With r2SCAN, we obtain for Cl substituting for Te in AgSbTe2 [Fd-3m] (6.25% Cl) a unit-cell parameter a of 12.19 Å. Calculations on Zn on the Pt site (Zn_Pt) (next to 6 Y) in Y₆Pt₁₃Ga₄ [Im3̄m] (1 out of 26) with HSE06 yield a substitutional energy of 2.8 eV. With LDA, we obtain for a neutral Hg-on-Te antisite defect (Hg_Te) (site 3 of 3) in Hg₇STe₆ [I4̄m2] (supercell size: 28 atoms) (remark: doubtful) a net spin magnetisation per cell of 0.000 μB. With r2SCAN, we obtain for LiO (dilithium peroxide) [P6̄m2] a V/N of 8 Å³ per atom. When LiO (P63/mmc) is measured, the volume is 8.37 Å³/atom (diffraction). With r²SCAN+D3(BJ), we obtain for Rh substituting for Sb (site 1 of 3) in hexagonal Sb2Te [P-3m1] (1 in 24) a unit-cell parameter a of 4.263 Å, a c-axis length of 17.50 Å, a doped-site bond distance d_avg, averaged over the 3 nearest neighbours of 2.661 Å and a change in average atomic volume of -3.465 %. Calculations on Sn₅Ge₄Si [Cm] with HSE06 yield a density of states within about 0.4 eV of the Fermi energy of 0.019 states/eV per atom. Calculations on a MoPt₄(100) slab [I4/m] (film 9.3 angstroms in thickness) with GAM yield a density of states within about 0.2 eV of the Fermi energy of 0.926 states/eV per atom. With r2SCAN, we obtain for TiMnCo₂ [P4/mmm] (remark: doubtful) a density of states within about 0.4 eV of the Fermi energy of 0.286 states/eV per atom, a spin polarisation of the electronic states near the Fermi level of 56.90 % and a maximum local spin moment of 3.439 μB.